GGA-PBEsol predicts that ordered CsAg2Cl2I0.5Br0.5 (No. 6) (-0.8% uniaxial deformation along [001]) has a V/N of 30.9 Å^3/atom.
GGA-PBE predicts that InGaAlN3 (P3m1) (+1.5% biaxial strain in the (0001) plane) has a V/N of 13.1 Å^3/atom.
PET-OMat-S (machine-learned potential) gives cubic Laves phase LaNi2 (ε_biax = -1% in the (110) plane) a V/N of 16.4 Å^3/atom. Experiment gives unstrained LaNi2 (Fd-3m) a volume of 16.29 Å³/atom (diffraction).
GGA-PBE gives wurtzite copper(I) chloride a V/N of 20.1 Å^3/atom. As measured, it has a volume of 21.25 Å³/atom (diffraction).
revPBE+D3(BJ) predicts that Zn3CdF8 (Pm-3m) has a V/N of 11.6 Å^3/atom.
GGA-PBEsol gives cobalt (Co) (No. 225) a V/N of 10.5 Å^3/atom. In experiments on it, the volume is 11.13 Å³/atom (291 K, diffraction).
PET-OMAD-S (machine-learned potential) gives Au5Sn (No. 155) a V/N of 17.8 Å^3/atom. Experimentally, Au5Sn (R32) has a volume of 17.88 Å³/atom (diffraction).
DFT-LDA predicts that In2AlAsSb2 (No. 156) (under an applied pressure of 6 GPa) has a V/N of 27.0 Å^3/atom.
GGA-PBE gives B3 magnesium oxide a V/N of 12.6 Å^3/atom. When MgO (Fm-3m) is measured, the volume is 9.34 Å³/atom (296 K, diffraction).
GGA-PBE gives ordered Sn0.5Ge0.5O2 (No. 31) a V/N of 11.2 Å^3/atom.
GGA-PBEsol predicts that Ir7Ni (No. 12) (ε_biax = +2.4% in the (100) plane) has a V/N of 14.2 Å^3/atom.
GGA-PBEsol gives Nb2Se5 (No. 59) a V/N of 29.1 Å^3/atom.
GGA-PBE predicts that ordered Hf0.5Ti0.5N (No. 123) has a V/N of 10.7 Å^3/atom.
MACE-MPA-0 (machine-learned potential) predicts that BaCdAsF (No. 129) (+3% uniaxial deformation along [001]) has a V/N of 25.0 Å^3/atom.
GGA-PBE predicts that Ba2ZrSnO6 (No. 225) has a V/N of 14.9 Å^3/atom.
r2SCAN meta-GGA gives zinc-blende cadmium selenide (No. 216) a V/N of 28.7 Å^3/atom. When CdSe (P63mc) is measured, the volume is 28.05 Å³/atom (diffraction).